Simulation summary

With DFT (r2SCAN), we obtain for monoclinic InCu7O4 [C2/m, #12] a directionally averaged hole effective mass (harmonic mean) of 1.502 mₑ, a shear modulus (VRH average) of 7.71 GPa, a modulus of elasticity (Hill average) of 22.49 GPa, a ν (Hill average) of 0.459 and a polycrystalline longitudinal sound velocity of 4.067 km s⁻¹.
Experiment gives unstrained MgS (rock salt, Fm-3m) a static permittivity of 11. With DFT-PBEsol, we obtain for MgS [P63mc] (-2.25% biaxial strain in the (11-20) plane, other dimensions held) a static ε_r of 6.5.
With r2SCAN+rVV10, we obtain for monoclinic SnPtS2Se2 [Pm, #6] (remark: doubtful: the gap is so narrow that the bands may be crossed or inverted) a calculated bandgap energy of 0.14 eV.
Calculations on trigonal Cr2Te3 [P-31c, #163] (+3% biaxial strain parallel to (0001), zero out-of-plane strain) with DFT-PBEsol (remark: doubtful: the average over energy may be far from the value at the Fermi level itself, and can even change the other way) yield a density of states within about 0.4 eV of the Fermi energy of 0.378 states/eV per atom.
Experimentally, SiO2 (P6222) has a volume of 13.23 Å³/atom (diffraction). With DFT-PBE, we obtain for beta-quartz SiO2 an atomic volume of 14.2 Å³/atom.
Calculations on orthorhombic Ti2TaNi2PdGe3 [Amm2, #38] (biaxial ε_∥ = +1.5%, (001) plane) with vdW-DF (remark: doubtful: the average over energy may be far from the value at the Fermi level itself, and can even change the other way) yield a density of states within about 0.2 eV of the Fermi energy of 0.609 states/eV per atom.
With DFT (r2SCAN), we obtain for rhombohedral CoNi3 [R-3m, #166] (remark: doubtful: it includes the strain energy of another functional's geometry) a ΔH_f of 0.00 eV atom⁻¹.
With DFT (r2SCAN), we obtain for orthorhombic CoPdNiSi6 [Imm2, #44] (-0.8% [010] uniaxial strain) an atomic volume of 13.6 Å³/atom.
With DFT-PBEsol, we obtain for rhombohedral Hg4Sb [R-3m, #166] (under 3 GPa) a volume change of -5.284 %.
With DFT-PBE, we obtain for tetragonal Ti2PN [P4/mmm, #123] an atomic volume of 12.7 Å³/atom.
Calculations on Fe4Co3Ni [Cmmm] (-0.75% uniaxial strain along [010]) with DFT (r2SCAN) yield a magnetic moment of 2.29 μB per atom.
With DFT-PBEsol, we obtain for rhombohedral PbZnSeTe [R3m, #160] an effective mass of electrons of 0.40 mₑ.
Calculations on a sheet of GeSSe (+0.8% in-plane biaxial strain) with DFT (r2SCAN) yield an E(ε) − E(0) of 1.530 meV/atom and an average in-plane stress (tensile positive) of 0.894 N/m.
Calculations on tetragonal Ti2CuNiAl8 [P4/mmm, #123] with DFT-PBEsol yield an atomic volume of 18.0 Å³/atom.
Calculations on NaCl-type VH with DFT-PBEsol yield a density of states within about 0.2 eV of the Fermi energy of 0.772 states/eV per atom and a ⟨v_F⟩ of 3.113 10⁵ m/s.
With DFT (LDA), we obtain for InGaAlAs3 [Imm2] a directionally averaged hole effective mass (harmonic mean) of 0.092 mₑ.